Computed values

YTaO4 (space group I-4m2), ε_biax = +2.4% in the (001) plane, all other strains zero by HSE06@PBE -> computed band gap 4.20 eV; vs measured: unstrained YTaO4 (phase not stated): optical gap = 5.0 eV (luminescence excitation spectrum)
c-BP, ε_biax = +2.4% in the (110) plane, all other strains zero by revPBE+D3(BJ) -> computed band gap 1.22 eV; vs measured: unstrained BP (F-43m): band gap = 2.0 eV (298 K)
FeRhNi2 (space group Fm-3m) by DFT (LDA) (remark: doubtful) -> computed band gap 0.00 eV
ordered CdS0.5Te0.5 (space group P3m1) by hybrid DFT (HSE06) -> computed band gap 0.68 eV
alpha-MoTe2, +2% uniaxial deformation along [11-20], cell otherwise fixed by vdW-DF-cx -> computed band gap 0.69 eV; vs measured: unstrained MoTe2 (2H, P63/mmc): band gap = 1.0 eV
SnGeS3Se (space group Ima2), (001) in-plane biaxial strain of +3% by DFT (r2SCAN) -> computed band gap 0.22 eV
ordered Sc0.75In0.25N (space group R-3m), +2.4% [1-100] uniaxial strain by LAK -> computed band gap 1.27 eV
PbCo2GeO6 (space group P4mm), in the PbTi2GeO6 lattice by rev-vdW-DF2 -> computed band gap 0.00 eV
CdCO3 (space group R-3c), on the lattice of MnCO3 by DFT-PBEsol -> computed band gap 3.49 eV
LiScCoH5 (space group P4/nmm), (001) in-plane biaxial strain of +1.5% by DFT-PBE -> computed band gap 0.17 eV
wurtzite AlSb, initial structure: wurtzite by DFT-PBE -> computed band gap 0.95 eV; vs measured: AlSb (phase not stated): band gap = 1.6 eV (indirect, conduction minimum near X)
ZrSnS4, 2D sheet, biaxially strained in plane by +1% by DFT-PBE -> computed band gap 0.35 eV
BaSeO4 (space group F-43m), at p = 5 GPa by HSE06@PBE -> computed band gap 5.36 eV
NiCoSi (space group Pnma) by DFT-PBE -> computed band gap 0.00 eV
GePt3S4 (space group Pmmm) by DFT (LDA) -> computed band gap 0.00 eV
gamma-Si3N4 (space group Fd-3m) by HSE06@PBE -> computed band gap 4.77 eV; vs measured: band gap = 4.8 eV (c (cubic))
ZrPtS3Se, 2D sheet by DFT (r2SCAN) -> computed band gap 1.12 eV
AuCu2Sn3 (space group Cm), (001) in-plane biaxial strain of +1.5% by DFT-PBE -> computed band gap 0.00 eV
spinel LiZnNbO4, (100) in-plane biaxial strain of -0.5% by DFT-PBEsol -> computed band gap 2.87 eV
ZrSn2S3Se3 (space group P3m1) by LDA (VWN) (remark: doubtful: the gap is so narrow that the bands may be crossed or inverted) -> computed band gap 0.12 eV
MgScGe2 (space group Amm2) by DFT (LDA) -> computed band gap 0.00 eV
AuBiF4 (space group Cmmm) by DFT-PBE -> computed band gap 0.43 eV
α-GeTe, (0001) in-plane biaxial strain of -1.6% by hybrid DFT (HSE06) -> computed band gap 0.41 eV; vs measured: unstrained GeTe (R3m): optical gap = 0.8 eV (crystalline, approximate absorption edge, probably Burstein-shifted above the true gap)
Sc2In3GaN6 (space group Cm), (001) in-plane biaxial strain of +2.4% by hybrid DFT (HSE06) -> computed band gap 1.97 eV
Al2CS (space group R3m) by HSE06@PBE -> computed band gap 1.77 eV
GeS, 2D sheet, in the GeSe lattice by DFT-PBEsol -> computed band gap 1.65 eV
SnTe, 2D sheet by HSE06@PBE -> computed band gap 0.75 eV
Mo6InS8 (space group R-3) by DFT-PBEsol -> computed band gap 0.00 eV
RuCu2Al6 (space group I4/mmm), (001) in-plane biaxial strain of -1.5% by DFT-PBEsol -> computed band gap 0.00 eV
Mn3SnN (space group R-3m), ε_biax = +2.4% in the (0001) plane, all other strains zero by DFT-PBE -> computed band gap 0.00 eV
Li2CuSn (space group F-43m) by DFT (LDA) -> computed band gap 0.00 eV
C15 ZrFe2, -0.75% [110] uniaxial strain by optB88-vdW -> computed band gap 0.00 eV